Calculated properties

monoclinic silver sulfide (AgS) (space group C2/c), (001)-plane biaxial strain: -0.8%; GGA-PBEsol; electronic DOS in a window of about ±0.2 eV centered on the Fermi energy: 0.360 states/eV per atom; Fermi velocity averaged over the Fermi surface: 5.975 10⁵ m/s; strain energy: 0.505 meV per atom; mean in-plane stress σ∥ (positive = tensile): -0.494 GPa
Ca3P2 (space group P-3m1), -2% uniaxial strain along [11-20]; PBE0; calculated bandgap energy: 2.55 eV
trigonal SnGeSi (space group P3m1); GGA-PBE; V/N: 26.6 Å3/atom
rhombohedral gallium scandium oxide (GaSc3O6) (space group R3); GGA-PBEsol; average electron effective mass: 1.74 m₀
rhombohedral BaSc2B2O7 (space group R32); r²SCAN (remark: doubtful); direction-averaged hole mass mh (harmonic mean): 2.498 m₀
tetragonal copper indium selenide (CuInSe2) (space group P-4m2), at 2 gigapascals; PET-MAD-S 1.6 (machine-learned potential); stiffness matrix element C44: 29.46 GPa; VRH Poisson's ratio: 0.365; longitudinal sound velocity vl (polycrystalline): 4.035 km/s; aggregate shear-wave velocity VS: 1.862 km/s; θD from elastic constants: 217.1 K [expt.: CuInSe2 (I-42d) at ambient pressure: Poisson's ratio 0.35 (polycrystal, 295 K, from pulse-echo speeds of sound); CuInSe2 (chalcopyrite, I-42d) at ambient pressure: Debye temperature 221.9 K; CuInSe2 (diamond-like, I-42d) at ambient pressure: longitudinal speed of sound 3.77 km/s (literature experiment), transverse speed of sound 2.1 km/s (literature experiment)]
tetragonal SnGeTe2 (space group P4/mmm); PET-OMAD-S (machine-learned potential); ΔHf: -0.17 eV atom⁻¹
cubic BSb; WC; calculated Eg^dir: 2.609 eV